Simulation summary

DFT-r2SCAN gives Rb2Li2ThO4 (C2/m, #12) a mean distance from the Li site to its 4 nearest neighbours of 2.067 Å.
MACE-MPA-0 (machine-learned potential) predicts that Sc2Ge2S7 (C2/m) has a formation energy of -0.86 eV/atom.
DFT-r2SCAN gives Ba2LaBiO6 (C2/m, #12) (-1.5% axial strain in the [010] direction) an energy relative to the unstrained cell of 1.625 meV/atom and a uniaxial stress, positive in tension of -2.036 GPa.
DFT-r2SCAN predicts that RhCuTe4 (P2/m, #10) (under an applied pressure of 8 GPa) has a volume of 22.1 Å³/atom.
SOGGA gives TiFeIrGa (F-43m, #216) a volume of 12.9 Å³/atom.
DFT-HSE06 gives Rb2CdF2Br2 (I4/mmm, #139) (keeping the Rb2CdF2Cl2 lattice) a computed smallest direct gap of 4.734 eV.
DFT-HSE06 predicts that YAgCu (I4mm, #107) (remark: without LO-TO splitting) has a highest zone-center phonon of 182 cm-1.
SevenNet-l3i5 (machine-learned potential) predicts that V2Ru2Pt3Au (Fmmm) has a bulk modulus of 246 GPa.
optB88-vdW predicts that Si7C (Pm, #6) (keeping the Ge7C lattice) has a density of states within about 0.2 eV of the Fermi level of 0.057 states/eV per atom.
DFT-HSE06 predicts that TiZrSn2As2 (P4mm) has a density of states within about 0.2 eV of the Fermi level of 0.420 states/eV per atom.
AM05 predicts that SrAuIn (P-1) has a density of states within about 0.4 eV of the Fermi level of 0.533 states/eV per atom.
SG4 predicts that Mo2SbP (Pmn21, #31) has a formation energy of -0.30 eV/atom.
AM05 gives GaAlO2 (R-3m, #166) a volume of 10.4 Å³/atom.
WC predicts that YPdAuAg (I-4m2, #119) has a density of states within about 0.2 eV of the Fermi level of 0.499 states/eV per atom and a mean Fermi velocity of 4.667 10⁵ m/s.
DFT-r2SCAN predicts that Rb2CaMgF6 (Fm-3m, #225) has a volume of 15.2 Å³/atom.
DD-RSH-CAM gives CuAlSnSe4 (I-4, #82) (biaxial ε_∥ = -2%, (001) plane) a computed smallest direct gap of 2.043 eV.
DD-RSH-CAM gives PbZrO3 (R-3, #148) a computed smallest direct gap of 5.622 eV.
DFT (LDA) gives LiNbOsGe (F-43m) a volume of 14.0 Å³/atom.
DFT-PBEsol predicts that pyrite-type MgSe2 (Pa-3, #205) (remark: without LO-TO splitting) has a highest zone-center phonon of 266 cm-1.
DFT-r2SCAN gives MoPdGa (P-6m2) a volume of 14.9 Å³/atom.
In the lab, NbS2 (R3m) shows a highest zone-centre phonon of 450 cm⁻¹ (3-layer polytype, Raman spectroscopy). rVV10 gives 3R-NbS2 (R3m) (remark: without LO-TO splitting) a highest zone-center phonon of 370 cm-1.
Experimentally, YSi2 (P6/mmm) has a volume of 17.53 Å³/atom (diffraction). r2SCAN+rVV10 predicts that AlB2-type YSi2 has a volume of 19.0 Å³/atom.
vdW-DF-C09 predicts that MgTaAu2 (Pmmm, #47) has a volume of 17.0 Å³/atom.
PET-OMAD-S (machine-learned potential) predicts that SrCuSeF (P4/nmm, #129) (-1% axial strain in the [110] direction) has an energy relative to the unstrained cell of 0.377 meV/atom and a uniaxial stress, positive in tension of -0.685 GPa.
r2SCAN+SOC gives AlSnCu (Ima2, #46) a density of states within about 0.4 eV of the Fermi level of 0.295 states/eV per atom and an energy of mixing from Al2Cu and Sn2Cu in the I4/mcm structure of 60.30 meV/atom.
Measurements on Sc2Te3 (Fddd) find a volume of 29.41 Å³/atom (298 K, diffraction). DFT-PBEsol gives Sc2Te3 (Immm) a volume of 28.8 Å³/atom.
DFT-PBEsol gives BiSbIn2S6 (Pm, #6) a mean distance from Sb to its 6 nearest neighbours of 2.750 Å.
DFT-PBEsol predicts that Ta2NbW5 (Pmm2) (remark: without LO-TO splitting) has a highest zone-center phonon of 260 cm-1.
DFT-PBEsol predicts that Ga3VO7 (R3m) (+1% biaxial strain in the (11-20) plane) (remark: without LO-TO splitting) has a highest zone-center phonon of 990 cm-1.
SevenNet-0 (machine-learned potential) predicts that MgSF (C2/m, #12) has a lowest optical phonon at the zone centre (negative if imaginary) of 34.03 cm⁻¹.
DFT-PBEsol predicts that NiSi2P3 (Imm2, #44) (+3% axial strain in the [100] direction) has a density of states within about 0.2 eV of the Fermi level of 0.279 states/eV per atom and a uniaxial stress, positive in tension of 3.495 GPa.
LDA (VWN) gives Ag2In (R3m, #160) (remark: doubtful) a mean Fermi velocity of 10.03 10⁵ m/s.